First-principles data

Calculations on green phase Er211 with revPBE+D3 (remark: of the electrons alone, at long wavelengths) yield a refractive index of 2.52 and a birefringence of 0.506.

With revPBE, we obtain for Sb2O3 (Fd-3m) a computed band gap of 3.61 eV. In the lab, Sb2O3 (Fd-3m) shows an optical gap of 4.0 eV (roughly, for indirect transitions, at an unstated temperature, by optical measurements).

Calculations on gillespite I (BaFeSi4O10) with optB88-vdW yield a lattice constant a of 7.563 Å and a lattice constant c of 16.228 Å. When it is measured, a = 7.52, c = 16.08 Å.

Calculations on RbAg2SbS4 (P3_221, trigonal) with HSE06+D3 yield a computed band gap of 1.87 eV.

With revPBE+D3, we obtain for rocksalt rubidium bromide a static dielectric constant of 5.2. In the lab, RbBr (Fm-3m) shows a static permittivity of 5 (rock salt).

Calculations on orthorhombic palladium diselenide (r2SCAN-optimized structure) with G₀W₀@r²SCAN, plus r²SCAN's shift by spin-orbit coupling yield a computed band gap of 0.84 eV. Experiment gives it a band gap of 0.4 eV (orthorhombic, polycrystal, thermal gap, p-type).

With r²SCAN0, we obtain for scheelite SrWO4 (I41/a) (on the r2SCAN structure) a computed band gap of 7.16 eV.

Calculations on Bi4O3(BO3)2 (P2_1/c, monoclinic) with revPBE yield a volume of 14.8 Å³ per atom. When it is measured, the volume is 13.55 Å³/atom (diffraction).

Calculations on Pb7Bi4Se13 (C2/m) (on the r2SCAN+rVV10 structure) with G0W0 and the Wannier-Mott model, for the lowest exciton, which may be dark or indirect (remark: with the binding by the Wannier–Mott model) yield a computed optical gap of 0.97 eV. Measurements on Pb7Bi4Se13 (C2/m) find a band gap of 0.23 eV (diffuse reflectance).

Calculations on rocksalt thorium monosulfide with BLYP yield a formation energy of -1.79 eV per atom. When ThS (Fm-3m) is measured, the formation enthalpy is -94.5 kcal/mol, or -2.05 eV/atom (single crystal, 298 K).

Calculations on cubic titanium tetrabromide with PET-OMATPES (a learned potential that was trained on r²SCAN), at its own relaxed structure and not DFT's yield a formation energy of -1.37 eV per atom. Measurements on TiBr4 (Pa-3) find a formation enthalpy of -155 kcal/mol (298 K).

With r2SCAN meta-GGA, we obtain for Fe2Mo3O8 (P63mc) a magnetic moment of 0.01 μB per atom.